tetragonal Ta2RhAl5 (space group P4/mmm, tetragonal), on the lattice of W2RhAl5
functional: optB86b-vdW
density of states within about 0.2 eV of the Fermi energy: 0.537 states/eV per atom

anatase TiO2 (space group I41/amd), at 7.5 GPa
functional: GW (G0W0 from PBE)
calculated E_g: 3.5 eV
experiment: TiO2 (anatase, I41/amd) at ambient pressure: band gap = 3.3 eV (powder, UV-vis diffuse reflectance)

trigonal Hf2TiCN2 (space group P-3m1, trigonal)
functional: RPBE
remark: doubtful: it includes the strain energy of another functional's geometry
heat of formation: -1.5 eV/atom

zincblende Si0.5Ge0.5, -1% biaxial strain in the (001) plane
functional: PBEsol
Poisson's ratio (Voigt–Reuss–Hill average): 0.224
aggregate compressional wave velocity V_P: 6.393 km/s
S-wave velocity of the polycrystalline material: 3.810 km/s
Debye temperature Θ_D from the average sound velocity: 455.4 K

hexagonal W2NbC3 (space group P-6m2, hexagonal)
functional: r2SCAN
electron-phonon resistivity at 300 K: 26 μΩ·cm

monoclinic BaMg2Sb2 (space group C2/m, monoclinic)
functional: PBEsol
bulk elastic modulus: 40 GPa

hcp rhenium, at 4 GPa
functional: PBEsol
mean atomic volume: 14 Å³/atom
experiment: Re (P63/mmc) at ambient pressure: volume = 14.71 Å³/atom (diffraction)

tetragonal LiBGeO4 (space group I-4, tetragonal), at 1.5 GPa
functional: PBEsol
lowest Γ-point phonon frequency excluding acoustic modes (imaginary reported as negative): 232.9 cm^-1
average lattice thermal conductivity at 300 K: 21.18 W/mK
phonon thermal conductivity κ_ph in the plane normal to c at 300 K: 21.31 W/mK
c-axis phonon thermal conductivity κ_ph at T = 300 K: 20.94 W/mK
mean κ_lat of the monoisotopic crystal at T = 300 K: 22.03 W/mK

WMoN2 (space group P-6m2)
functional: r2SCAN
in-plane ρ_0 × λ (⊥ c): 6.045 10⁻¹⁶ Ω m²
ρ_0λ along c: 4.875 10⁻¹⁶ Ω m²

tetragonal VGeSi (space group I4mm, tetragonal)
functional: PBEsol
remark: without LO-TO splitting
highest optical phonon frequency at Γ: 335 cm^-1

tetragonal ScCu2 (space group I4/mmm, tetragonal)
functional: PBEsol
mean atomic volume: 15 Å³/atom

tetragonal ZrWN (space group P4/nmm, tetragonal)
functional: SevenNet-l3i5 (machine-learned potential)
elastic stiffness c11: 301.9 GPa
elastic stiffness c12: 201.2 GPa
elastic stiffness c13: 113.0 GPa
elastic stiffness c33: 342.9 GPa
elastic stiffness c44: 56.25 GPa

Ge3Sn (space group P-4m2)
functional: PET-OMAD-S (machine-learned potential)
remark: without LO-TO splitting
highest optical phonon frequency at Γ: 255 cm^-1

wurtzite zinc sulfide, -1% uniaxial strain along [0001]
functional: PBEsol
arithmetic mean of the Voigt and Reuss shear moduli: 33.63 GPa
E_VRH: 88.59 GPa
elastic stiffness c11: 127.4 GPa
elastic stiffness c12: 61.79 GPa
elastic stiffness c13: 49.46 GPa
experiment: unstrained ZnS (P63mc): shear modulus = 33.3 GPa (single crystal), Young's modulus = 87.3 GPa (single crystal), C11 = 131.2 GPa, C12 = 66.3 GPa; unstrained ZnS (wurtzite (2H), P63mc): C13 = 45 GPa (single crystal, 298 K)

trigonal SrMg2Sb2 (space group P-3m1, trigonal), +2% biaxial strain in the (0001) plane, other dimensions held
functional: r2SCAN
E(ε) − E(0): 7.666 meV atom⁻¹
mean in-plane stress σ_∥ (positive = tensile): 1.968 GPa

orthorhombic VTiSi4 (space group F222, orthorhombic)
functional: r2SCAN
bulk elastic modulus: 166 GPa

orthorhombic Hf3GeO8 (space group Immm, orthorhombic)
functional: r2SCAN
remark: doubtful: it includes the strain energy of another functional's geometry
heat of formation: -3.3 eV/atom

trigonal YGaN2 (space group P3m1, trigonal)
functional: PET-OMat-S (machine-learned potential)
lowest Γ-point phonon frequency excluding acoustic modes (imaginary reported as negative): 115.0 cm^-1

tetragonal HfSiC2 (space group P-4m2, tetragonal), +2% biaxial strain in the (001) plane
functional: r2SCAN
out-of-plane strain ε_⊥ for the (001) orientation: -1.792 %

B20 PtAl (space group P213), at 3 GPa
functional: PBEsol
EPC constant λ: 0.155
electronic MFP λ_e (T = 300 K): 18.77 nm

hexagonal NbVN2 (space group P-6m2, hexagonal)
functional: PBEsol
elastic stiffness c13: 152.3 GPa
elastic stiffness c33: 852.6 GPa
elastic stiffness c44: 243.6 GPa
Poisson's ratio (Voigt–Reuss–Hill average): 0.218
aggregate compressional wave velocity V_P: 9.376 km/s
S-wave velocity of the polycrystalline material: 5.630 km/s

β-tin silicon
functional: PBEsol
density of states within about 0.2 eV of the Fermi energy: 0.353 states/eV per atom
Fermi velocity averaged over the Fermi surface: 12.71 10⁵ m/s
arithmetic mean of the Voigt and Reuss shear moduli: 50.82 GPa
E_VRH: 133.0 GPa
energy difference ΔE relative to the diamond-type (A4) structure: 187.4 meV atom⁻¹
Poisson's ratio (Voigt–Reuss–Hill average): 0.308
experiment: Si (Fd-3m): shear modulus = 66.7 GPa (298 K, Voigt-Reuss-Hill average), Young's modulus = 161 GPa (polycrystal); Si (amorphous): Poisson's ratio = 0.22 (298 K)

rocksalt calcium selenide (space group Fm-3m, cubic)
functional: optB88-vdW
mean atomic volume: 26 Å³/atom

cubic sodium sulfide, at 3 GPa
functional: PBE
mean atomic volume: 22 Å³/atom
experiment: Na2S (Fm-3m) at ambient pressure: volume = 23.39 Å³/atom (diffraction)